monoclinic ordered Ge0.75Sn0.25 in Cm by GFN1-xTB (tight binding) -> volume 26.1 Å³ per atom
Co2PCl in R3m, at 1 GPa by rev-vdW-DF2 -> volume 16.1 Å³ per atom
BaSrTi2O6 in Pmm2 by MACE-MPA-0+D3(BJ) (machine-learned potential) -> volume 12.5 Å³ per atom
trigonal ordered Sn0.875Si0.125 in P3m1, (0001)-plane biaxial strain: -0.75% by DFT-LDA -> volume 30.7 Å³ per atom
hexagonal PdFe in P6_3/mmc by MEAM (force field) -> volume 13.6 Å³ per atom
half-Heusler LaPtBi in F-43m by DFT (PBE) -> volume 28.2 Å³ per atom
hexagonal Ga2SrP2 in P6_3/mmc by r2SCAN meta-GGA -> volume 22.4 Å³ per atom
rhombohedral NbTaCN in R3m, (10-10)-plane biaxial strain: -2% by DFT (PBEsol) -> volume 10.6 Å³ per atom
Ag8SnSe6 in Pmn21, -1.5% biaxial strain in the (001) plane by DFT (PBE) -> volume 23.9 Å³ per atom [experimental value: unstrained Ag8SnSe6 (Pmn21): volume = 22.80 Å³/atom (diffraction)]
cubic Mn in Im-3m by DFT-LDA -> volume 10.1 Å³ per atom [experimental value: Mn (I-43m): volume = 12.20 Å³/atom (diffraction)]
W2S3Te in P3m1 by rev-vdW-DF2 -> volume 19.6 Å³ per atom
tetragonal Ge2Si in I-4m2 by Tersoff (force field) -> volume 21.7 Å³ per atom
hexagonal MoHfN2 in P-6m2 by DFT (PBE) -> volume 10.9 Å³ per atom
orthorhombic TaTiGe2 in Pmm2 by DFT (PBEsol) -> volume 16.1 Å³ per atom
orthorhombic PdPt3Mo2 in Pmm2, (001)-plane biaxial strain: +2% by EAM (force field) -> volume 15.7 Å³ per atom
hexagonal Al3Zr2C4 in P6_3/mmc, +1% uniaxial strain parallel to [11-20] by DFT (PBE) -> volume 12.2 Å³ per atom